Simulation summary

Rb₂U₃TcO₁₂ (space group R3̄m, #166) / r²SCAN / rubidium 4p occupation number per atom: 6.0 / occupied Rb 4p band centre relative to the VBM: -10.74 eV / uranium 6d occupation number per atom: 1.7 / occupied U 6d band centre relative to the VBM: -4.38 eV / uranium 5f occupation number per atom: 2.4 / occupied U 5f band centre relative to the VBM: -3.06 eV
Mg4PdPt15 (space group P4/mmm) / r²SCAN / Im ε_inter at ħω = 0.5 eV: 90 / Im ε_inter at ħω = 0.75 eV: 82 / Im ε_inter at ħω = 1 eV: 58 / Im ε_inter at ħω = 1.25 eV: 39 / Im ε_inter at ħω = 1.5 eV: 32 / Im ε_inter at ħω = 2 eV: 21
La₂RuPN (space group P4/nmm, #129) / r²SCAN / lanthanum 5d density of states at the Fermi energy per eV per lanthanum atom: 0.85 / lanthanum 4f density of states at the Fermi energy per eV per lanthanum atom: 0.076 / ruthenium 4d density of states at the Fermi energy per eV per ruthenium atom: 0.47 / phosphorus 3p density of states at the Fermi energy per eV per phosphorus atom: 0.21 / nitrogen 2p density of states at the Fermi energy per eV per nitrogen atom: 0.13
SrNbIr (space group P4/nmm, #129), Mössbauer hyperfine parameters of 193Ir / r²SCAN / isomer shift at Ir nuclei with respect to a metallic Ir absorber: 2.72 mm/s
Bi2Fe4O9 (space group Pbam) / r2SCAN+U / electron effective mass me* along the b direction: 35 m_e
YSiTe₃ (space group P3̄1m, #162) / r2SCAN+rVV10 shifted to the HSE06 gap / long-wavelength index of refraction: 2.84 / electronic contribution to the dielectric constant: 8.09 / real refractive index (589 nm): 3.40 / long-wavelength birefringence: 0.298 / birefringence Δn at 589 nm: 0.505 / direct absorption onset at α = 1 μm⁻¹: 1.89 eV
LiCuCoF₆ (space group P4₂nm, #102) / r2SCAN+U / Co–F nearest-neighbor distance: 1.85 Å / Cu–F nearest-neighbor distance: 1.90 Å / Li–F nearest-neighbor distance: 1.93 Å
Ba₃As₂O (space group Pbam, #55) / r2SCAN+rVV10 shifted to the HSE06 gap / computed absorption onset energy minus bandgap: 0.38 eV / direct absorption onset at α = 10 μm⁻¹: 2.51 eV / direct absorption coefficient at 589 nm: 7.0 per μm / photovoltaic efficiency limit of a 0.5 μm film from direct optical transitions: 22.2 %
Ba2CeTiO6 (space group C2/m) / r²SCAN / mean atomic volume: 14.9 Å^3/atom
NaPuCl₄ (space group P4/mmm, #123) / r2SCAN+U / width of the fully spin-polarized energy window below the VBM: 0.88 eV / energy separation between the spin-up and spin-down conduction band minima: 1.65 eV
MgMnGa₂ (space group P4/mmm, #123) / r²SCAN / Bader volume averaged over Mg sites: 6.4 Å3 / Bader volume averaged over Mn sites: 13.1 Å3 / Bader volume averaged over Ga sites: 22.7 Å3
Nb₃I₇Cl (space group P3m1, #156) / r2SCAN+rVV10 / maximum spin moment within an atomic sphere: 0.17 μB
Fe₂NiPt₃ (space group Cmmm, #65) / r²SCAN / ratio of absorption cross-section to particle volume for a small sphere suspended in water at wavelengths of 400 to 700 nm: 11 μm²/μm³ / ratio of absorption cross-section to particle volume for a small sphere suspended in water at wavelengths of 700 to 1350 nm: 4.2 μm²/μm³
BaMg₃Zn₂ (space group P6/mmm, #191) / r²SCAN / perceptual lightness L*: 86 / CIELAB a*: 1 / CIE 1976 b* coordinate: 0.00 / chroma in the CIE L*a*b* colour space: 1
CaPt₂Ga₅ (space group Immm, #71) / r²SCAN / second-order elastic constant C44: 41.9 GPa / second-order elastic constant C55: 36.2 GPa / second-order elastic constant C66: 41.7 GPa
BaSr₂AlO₄F (space group I4/mcm, #140) / HSE / computed band-gap energy: 6.12 eV
V₂MnCo₉ (space group P4/mmm, #123) / r²SCAN / spectral reflectance R(λ) at 450 nm: 62 % / spectral reflectance R(λ) at 550 nm: 61 % / spectral reflectance R(λ) at 633 nm: 62 % / spectral reflectance R(λ) at 650 nm: 62 %
ScZr₂Ir₃ (space group P3̄m1, #164) / r²SCAN / ratio of absorption cross-section to particle volume for a small sphere suspended in water at wavelengths of 400 to 700 nm: 17 μm²/μm³ / ratio of absorption cross-section to particle volume for a small sphere suspended in water at wavelengths of 700 to 1350 nm: 6.9 μm²/μm³
LiCrV(P₂O₇)₂ (space group P1, #1) / HSE / computed band-gap energy: 2.48 eV
Bi₄Au₃O₁₂ (space group Im3̄, #204) / r²SCAN / computed SOC-corrected band gap: 0.00 eV
TaW₂Mo (space group Immm, #71) / r²SCAN / second-order elastic constant C44: 151 GPa / second-order elastic constant C55: 103 GPa / second-order elastic constant C66: 119 GPa
Cs₂NaBAs₂ (space group C2/m, #12) / r2SCAN+rVV10 / hole effective mass along [010]: 1.7 m_e / hole eff. mass (5° from c): 2.1 m_e / effective mass of holes at 5° to the bc-plane normal: 7.7 m_e
MgZrPt (space group Pnma, #62) / r²SCAN / Im ε_inter at ħω = 3 eV: 10 / Im ε_inter at ħω = 5 eV: 8.3
PaI4Cl (space group I4/m) / r2SCAN+rVV10 shifted to the HSE06 gap / long-wavelength index of refraction: 2.20 / electronic contribution to the dielectric constant: 4.84 / real refractive index (589 nm): 2.44 / long-wavelength birefringence: 0.336 / birefringence Δn at 589 nm: 0.472 / direct absorption onset at α = 1 μm⁻¹: 2.52 eV
TaV5C6 (space group C2/m) / r²SCAN / second-order elastic constant C46: 19.5 GPa
Ba₂MgIn₃ (space group Cm, #8) / r²SCAN (remark: metallic, and in good metals electrons carry most of the heat) / electronic part of the thermal conductivity at 300 K derived from the electrical resistivity via the W–F law: 11 W m⁻¹ K⁻¹ / B/G ratio: 1.49 / P-wave velocity VP: 3.33 km/s / S-wave velocity VS: 1.99 km/s / average sound speed v_avg: 2.20 km/s / Debye temperature: 204 K / minimum lattice thermal conductivity: 0.39 W m⁻¹ K⁻¹
GaI3 (space group P21/c) / r2SCAN+rVV10 / E above hull: 0.0 meV atom⁻¹ / energy of cohesion: 2.39 eV atom⁻¹ / density: 4.65 g/cc / formation energy with SOC: -0.531 eV atom⁻¹; vs lab value: density 4.5 g/cm³ (monoclinic, 298 K), formation enthalpy -239 kJ/mol (at 298 K); GaI3 (phase not stated): cohesive energy 2.15 eV per atom (heats of formation)
Sn3S4 (space group R-3m) / r2SCAN+rVV10 / bare plasma frequency ωpl: 2.26 eV / r.m.s. Fermi speed: 4.05 ×10⁵ m/s / figure of merit ρ0λ: 42.4 ×10⁻¹⁶ Ω m² / minimum plasma frequency: 1.52 eV / max. plasma freq.: 2.56 eV / resistivity–mean free path product along the best axis: 33.5 ×10⁻¹⁶ Ω m²
TlAgSeS (space group I212121) / r2SCAN+rVV10 / Ag–S nearest-neighbor distance: 2.50 Å / Tl–S nearest-neighbor distance: 2.58 Å / Ag–Se nearest-neighbor distance: 2.66 Å
C10H10AgBF4N4S (space group P21212) / r2SCAN+rVV10 / hole DOS mass mdh: 12 m_e / effective density of states in the valence band at 300 K: 1.1e+21 cm⁻³ / splitting of the top two valence bands: 0.00 eV
Pb₂(HF₂)F₃ (space group Cmcm, #63) / r2SCAN+rVV10 / hole DOS mass mdh: 3.1 m_e / effective density of states in the valence band at 300 K: 1.4e+20 cm⁻³ / splitting of the top two valence bands: 0.22 eV
VNi₆Cu (space group P6̄m2, #187) / r²SCAN / bare plasma frequency ωpl: 2.43 eV / r.m.s. Fermi speed: 1.73 ×10⁵ m/s / figure of merit ρ0λ: 16.1 ×10⁻¹⁶ Ω m² / minimum plasma frequency: 2.29 eV / max. plasma freq.: 2.68 eV / resistivity–mean free path product along the best axis: 11.4 ×10⁻¹⁶ Ω m²